* TiSnS$_{2}$Se$_{2}$ (space group Pm), isolated sheet, 3L: PBE+D3(BJ) (remark: doubtful) work function φ 5.92 eV
* Cu$_{2}$Ag$_{2}$SO (space group Cmm2): r²SCAN CBM effective mass 0.64 m0
* Cs$_{5}$KTe$_{2}$H$_{2}$ (space group I4/mmm): PET-OMat-S (machine-learned potential) K$_{0}$ 12 GPa
* ordered Hf$_{0.5}$Zr$_{0.5}$O$_{2}$ (space group P2$_{1}$): GGA-PBE (remark: doubtful: it includes the strain energy of another functional's geometry) formation energy -3.50 eV atom⁻¹
* ordered NiSi$_{0.5}$Ge$_{0.5}$ (space group Pmc2$_{1}$): GGA-PBE density of states N(E) averaged over approximately E$_{F}$ ± 0.2 eV 0.276 states/eV per atom
* GaAlPN (space group I2$_{1}$2$_{1}$2$_{1}$): GW (G0W0 from PBE) calculated band gap 2.45 eV
* Ge8SnSi (space group Cm): GGA-PBEsol average distance d$_{avg}$ from Si to the 4 nearest atoms 2.417 Å, average distance d$_{avg}$ from Sn to the 4 nearest atoms 2.610 Å
* PtCuAl4 (space group R-3m), (11-20) surface, 8.2 Å film: r²SCAN E$_{surf}$ 1.48 J m-2
* PtCoO$_{2}$ delafossite: GGA-PBE density of states N(E) averaged over approximately E$_{F}$ ± 0.4 eV 0.245 states/eV per atom
* TiHfCN (space group R3m): LDA density of states N(E) averaged over approximately E$_{F}$ ± 0.4 eV 0.300 states/eV per atom
* A15 Mo$_{3}$Ge (space group Pm$\bar{3}$n), neutral Ge-site vacancy (V$_{\mathrm{Ge}}$), 32-atom simulation cell: r²SCAN density of states N(E) averaged over approximately E$_{F}$ ± 0.4 eV 0.460 states/eV per atom
* Si$_{6}$SnGe$_{5}$ (space group P31m): GGA-PBEsol SiSn–SiGe mixing energy (P63mc endmembers as reference) 10.71 meV atom⁻¹
* FeAl (space group Pm$\bar{3}$m), (110) slab, d$_{slab}$ = 8.1 Å: GGA-PBEsol magnetic moment per atom 0.73 μB/atom
* CuNi3 (space group Pm-3m), (111) surface, 6.0 Å film: GGA-PBEsol calculated band gap 0.00 eV
* epsilon-FeSi (space group P2$_{1}$3), (001) slab, d$_{slab}$ = 8.9 Å: r²SCAN (remark: doubtful: it includes the strain energy of another functional's geometry) E$_{surf}$ 2.71 J m-2
* LiTi2O4 (space group I41/amd), Na substituting for Li, 1 in 4: LDA (remark: doubtful: it includes the strain energy of another functional's geometry) ΔE$_{sub}$ 0.91 eV
* ordered MoS$_{1.5}$Se$_{0.5}$ (space group P$\bar{3}$m1), neutral Mo-site vacancy (V$_{\mathrm{Mo}}$) (next to 6 S), 36-atom host supercell, chemical potentials taken from the elemental phases: LDA (remark: doubtful: it includes the strain energy of another functional's geometry) formation energy E$_{f}$ 6.93 eV
* PbSn$_{4}$Se$_{5}$ (space group I4/mmm), (110) slab, d$_{slab}$ = 9.0 Å: GGA-PBEsol ionization energy 4.07 eV
* Si2CGe (space group Cm), Bi substituting for Ge (site 3 of 4), 1 in 8: r²SCAN (remark: doubtful: it includes the strain energy of another functional's geometry) ΔE$_{sub}$ 2.29 eV
* TiTaCo$_{6}$ (space group P4/mmm), Mo incorporated on the Ta sublattice (Mo$_{\mathrm{Ta}}$), site fraction 1/4: r²SCAN density of states N(E) averaged over approximately E$_{F}$ ± 0.4 eV 0.846 states/eV per atom
* CaPbTi$_{2}$O$_{5}$S (space group Amm2): SevenNet-0 (machine-learned potential) volume per atom 15.2 Å^3/atom
* ordered WS$_{0.5}$Se$_{1.5}$ (space group C2/m), isolated sheet, number of layers: 1: r2SCAN+D3(BJ) m$_{h}$* (harmonic average over directions) 0.423 m0
* Th2SiGe (space group Pmc21), (010) surface, 11.7 Å film: GGA-PBEsol E$_{surf}$ 1.57 J m-2
* LaNi$_{2}$Ge$_{2}$ (space group I4/mmm), (100) slab, d$_{slab}$ = 8.3 Å: GGA-PBEsol mean nearest-neighbour distance 2.452 Å, distance between the top and bottom atomic planes of the slab 6.598 Å, shortest interatomic distance 2.317 Å
* fcc Ca (space group Fm$\bar{3}$m), (110) slab, d$_{slab}$ = 5.8 Å: GGA-PBEsol work function φ 2.84 eV [expt.: Ca (Fm-3m): work function 2.8 eV (average of many determinations)]
* ordered InAs$_{0.5}$Sb$_{0.5}$ (space group R3m), neutral In-site vacancy (V$_{\mathrm{In}}$) (next to 3 As and 1 Sb), 32-atom host supercell, chemical potentials taken from the elemental phases: GGA-PBE (remark: doubtful: it includes the strain energy of another functional's geometry) formation energy E$_{f}$ 2.09 eV
* Al2NP (space group P3m1), (11-20) surface, 3.5 Å film: LAK ionization energy 6.00 eV
* Zn$_{3}$SSe$_{2}$ (space group Cmc2$_{1}$), (100) slab, d$_{slab}$ = 17.6 Å: HSE06@PBE calculated direct band gap 3.015 eV
* Cu$_{3}$In$_{2}$AlO$_{6}$ (space group C2/m), (100) slab, d$_{slab}$ = 14.3 Å: LDA (remark: doubtful: it includes the strain energy of another functional's geometry) E$_{surf}$ 1.92 J m-2
* metacinnabar (HgS), (110) slab, d$_{slab}$ = 4.2 Å: LAK (remark: doubtful: it includes the strain energy of another functional's geometry) E$_{surf}$ 0.21 J m-2
* AlNbO$_{4}$ (space group P2$_{1}$), (100) slab, d$_{slab}$ = 14.6 Å: r²SCAN E$_{surf}$ 1.30 J m-2
* ordered Zn$_{0.25}$Cd$_{0.75}$O (space group P$\bar{4}$3m), neutral O-site vacancy (V$_{\mathrm{O}}$), 32-atom simulation cell: HSE06+D3(BJ)-ATM calculated maximum gap around the Fermi energy 1.732 eV, calculated E$_{LUMO}$ − E$_{HOMO}$ 1.732 eV [expt.: undoped Zn0.25Cd0.75O (alloy, Fm-3m): optical gap 2.8 eV]